According to SevenNet-l3i5 (machine-learned potential), Zn3P2 in Pn-3m has a volume of 18.7 Å3/atom. Measurements on Zn3P2 (P42/nmc) find a volume of 18.59 Å³/atom (diffraction).
At the GFN1-xTB (tight binding) level, GeSi2 in Cm (biaxial ε∥ = +0.75%, (001) plane) shows a volume of 22.9 Å3/atom.
At the DFT-PBE level, A15 V3Al (spin-paired calculation) shows a volume of 13.9 Å3/atom.
According to DFT-PBEsol, TaVCN in P3m1 (biaxial ε∥ = +4.5%, (10-10) plane) has a volume of 10.5 Å3/atom.
According to DFT-PBE, CuNbO2S in Cc has a volume of 14.1 Å3/atom.
At the DFT-PBE level, CsPbBrCl2 perovskite in P4/mmm (+0.75% uniaxial deformation along [001]) shows a volume of 39.8 Å3/atom.
According to GFN1-xTB (tight binding), SnBi2Te4 in I-4m2 (-1% uniaxial strain along [001]) has a volume of 30.0 Å3/atom.
According to DFT-PBEsol, Ru8CuAl7 in I4/mmm (biaxial ε∥ = +1.5%, (001) plane) has a volume of 13.3 Å3/atom.
According to SevenNet-0 (machine-learned potential), Hf3TiO8 in I-42m has a volume of 11.0 Å3/atom.
According to DFT-PBEsol, Mo4Cr3N7 in C2/m has a volume of 9.3 Å3/atom.
At the GFN1-xTB (tight binding) level, PbSi3CGe3 in R3m shows a volume of 21.2 Å3/atom.
At the DFT-PBE level, YNbO4 in P21/c (+2.4% uniaxial deformation along [001]) shows a volume of 13.4 Å3/atom. In the lab, unstrained YNbO4 (C2/c) shows a volume of 12.22 Å³/atom (diffraction).